Simulation summary

crystal	space group	theory	remark	result	observed
K3YF6	P21/c	revPBE+D3	-	lattice constant a 6.403 Å; lattice constant b 6.653 Å; lattice constant c 11.104 Å; cell angle β 124.54 degrees	a = 6.338, b = 6.543 Å (single crystal, single-crystal X-ray diffraction, on the paper's own axes)
barium orthovanadate	R-3m, rhombohedral	revPBE+D3	-	lattice constant a 5.808 Å; lattice constant c 21.334 Å	a = 5.785, c = 21.317 Å (powder X-ray diffraction)
elemental rhodium	Fm-3m, cubic	BEEF-vdW	-	lattice constant a 3.853 Å	a = 3.797 Å (fcc, 293 K)
3R-silver gallate	-	r2SCAN0	-	lattice constant a 2.968 Å; lattice constant c 18.495 Å	a = 2.989, c = 18.534 Å (3-layer polytype, powder)
LiEuPSe4	Ama2	HSEsol	-	lattice constant a 9.712 Å; lattice constant b 9.835 Å; lattice constant c 7.387 Å	a = 10.559, b = 10.415, c = 6.492 Å (crystal structure refinement, on the paper's own axes)
CdCs2Ge3Se8	P2_12_12_1, orthorhombic	PBE0	-	lattice constant a 7.835 Å; lattice constant b 13.736 Å; lattice constant c 17.970 Å	a = 7.705, b = 12.682, c = 17.821 Å (293 K, diffraction, on the paper's own axes)
rock-salt potassium iodide	-	vdW-DF3-opt2	-	lattice constant a 6.985 Å	a = 7.07 Å (298 K)
hexagonal chromium disilicide	-	PBE0	-	lattice constant a 4.346 Å; lattice constant c 6.276 Å	a = 4.42, c = 6.35 Å (C40)
Re2P	Pnma, orthorhombic	revTPSS	-	lattice constant a 5.528 Å; lattice constant b 2.918 Å; lattice constant c 9.980 Å	a = 5.54, b = 2.939, c = 10.04 Å (diffraction, on the paper's own axes)
alpha-calcium silicon nitride	-	HSE06+D3	-	lattice constant a 5.047 Å; lattice constant b 10.052 Å; lattice constant c 14.700 Å	a = 5.123, b = 10.207, c = 14.823 Å (150 K, diffraction, on the paper's own axes)
hcp elemental gadolinium	P6_3/mmc, hexagonal	r2SCAN	-	lattice constant a 3.641 Å; lattice constant c 5.915 Å	a = 3.636, c = 5.783 Å
Pb2V2O11Se2	P-1, triclinic	r2SCAN0	-	lattice constant a 6.849 Å; lattice constant b 7.161 Å; lattice constant c 9.829 Å; cell angle α 96.76 degrees; cell angle β 93.74 degrees; cell angle γ 95.88 degrees	-
RbYTe2O6	Pnma, orthorhombic	PBE	-	lattice constant a 13.986 Å; lattice constant b 6.088 Å; lattice constant c 9.193 Å	a = 13.728, b = 6.041, c = 8.632 Å (298 K, diffraction, on the paper's own axes)
tetragonal ferrous telluride	-	BLYP	it relaxed far from the starting structure	lattice constant a 4.030 Å; lattice constant c 14.272 Å	a = 3.82, c = 6.29 Å (295 K, powder X-ray diffraction)
Lu7CsS11	Cmce, orthorhombic	vdW-DF2	-	lattice constant a 15.587 Å; lattice constant b 13.670 Å; lattice constant c 19.188 Å	a = 15.228, b = 13.357, c = 18.777 Å (293 K, diffraction, on the paper's own axes)
anatase TiO2	I41/amd	PBE0	-	lattice constant a 3.760 Å; lattice constant c 9.582 Å	a = 3.782, c = 9.502 Å (anatase)
cubic boron monoarsenide	F-43m, cubic	PBEsol	-	lattice constant a 4.768 Å	a = 4.777 Å
RbPSe6	Pca2_1, orthorhombic	RPBE	it relaxed far from the starting structure	lattice constant a 12.937 Å; lattice constant b 8.156 Å; lattice constant c 13.095 Å	a = 11.776, b = 6.858, c = 11.46 Å (293 K, diffraction, on the paper's own axes)
SnMnPd2	Fm-3m, cubic	r2SCAN0	-	lattice constant a 6.401 Å	a = 6.38 Å (L21, 298 K)
MgTe2O5	Pbcn, orthorhombic	r2SCAN+rVV10	-	lattice constant a 7.247 Å; lattice constant b 10.627 Å; lattice constant c 5.955 Å	a = 7.239, b = 10.658, c = 5.988 Å (295 K, diffraction, on the paper's own axes)
calcium diiodide	P-3m1, trigonal	optB86b-vdW	-	lattice constant a 4.448 Å; lattice constant c 6.958 Å	a = 4.48 Å (CdI2 type)
α-beryllium dihydride	-	vdW-DF3-opt2	-	lattice constant a 4.055 Å; lattice constant b 8.913 Å; lattice constant c 7.601 Å	a = 4.16, b = 9.082, c = 7.707 Å (diffraction, on the paper's own axes)
GdCd4O10B3	Cm, monoclinic	revPBE+D3	-	lattice constant a 7.977 Å; lattice constant b 15.812 Å; lattice constant c 3.541 Å; cell angle β 100.03 degrees	-
PrCOB	Cm, monoclinic	r2SCAN+rVV10	-	lattice constant a 8.112 Å; lattice constant b 15.944 Å; lattice constant c 3.604 Å; cell angle β 101.37 degrees	a = 8.135, b = 16.067, c = 3.602 Å (295 K, powder XRD, on the paper's own axes)